{"compound": "Cd3Sc3As3SeS2", "space_group": "Cm", "method": "PBE0", "calculated lowest direct bandgap [eV]": 3.289}
{"compound": "ZnAlBO4", "space_group": "I-4", "system": "+1.6% biaxial strain in the (001) plane", "method": "r2SCAN+D4", "calculated lowest direct bandgap [eV]": 4.979}
{"compound": "In5GaP5Bi", "space_group": "Pmm2", "method": "PBEsol", "lowest optical-branch frequency at the BZ center (negative for an imaginary mode) [cm^-1]": 14.39, "κl,avg (300 K) [W m⁻¹ K⁻¹]": 4.095, "mean phonon thermal conductivity κph at 300 K, excluding phonon-isotope scattering [W m⁻¹ K⁻¹]": 4.124}
{"compound": "CuInSiS4", "space_group": "I-4", "system": "(001)-plane biaxial strain: +1%, cell clamped out of plane", "method": "r2SCAN", "ΔE vs. the undeformed cell [meV per atom]": 1.274, "half-trace of the in-plane stress tensor (compression negative) [GPa]": 0.918}
{"compound": "SiO2", "space_group": "C222_1", "system": "shear strain of +3.6% between the [100] and [010] directions", "observed": "unstrained SiO2 (P42/mnm): highest zone-centre phonon 966.2 cm⁻¹ (Raman)", "method": "PBEsol", "remark": "without LO-TO splitting", "ω_max(Γ) [cm^-1]": 1231}
{"compound": "Mn2CoGe (manganese cobalt germanide)", "space_group": "F-43m", "system": "+1.5% uniaxial deformation along [001], cell otherwise fixed", "method": "r2SCAN", "remark": "without LO-TO splitting", "ω_max(Γ) [cm^-1]": 267}
{"compound": "wurtzite InN", "space_group": "P63mc", "system": "+5.4% shear strain between [1-100] and [11-20]", "observed": "unstrained InN (P63mc): band gap 0.71 eV (10 K)", "method": "PBEsol", "calculated band-gap energy [eV]": 0.00}
{"compound": "Sr2CN2F2", "space_group": "P-3m1", "system": "+1% uniaxial strain along [1-100], other dimensions held", "method": "r2SCAN", "calculated band-gap energy [eV]": 4.07}
{"compound": "HgCd3STe3", "space_group": "P3m1", "method": "LDA", "lowest optical-branch frequency at the BZ center (negative for an imaginary mode) [cm^-1]": 18.13}
{"compound": "Ta-Al compound TaAl", "space_group": "P2_1/m", "method": "PBEsol", "aggregate shear-wave velocity VS [km s⁻¹]": 2.430, "Debye temperature from elastic constants [K]": 319.4}
{"compound": "Ta-Zn-Pd compound Ta4ZnPd5", "space_group": "Cmmm", "method": "PBEsol", "formation energy per atom [eV atom⁻¹]": -0.26}
{"compound": "Mg6AlGe", "space_group": "P4/mmm", "method": "r2SCAN", "ρ [g/cm3]": 2.537, "avg. NN distance rNN [angstrom]": 3.042, "a-axis length [angstrom]": 4.301, "cell length c [angstrom]": 8.682, "average of the 12 shortest interatomic distances from the Ge site [angstrom]": 3.045}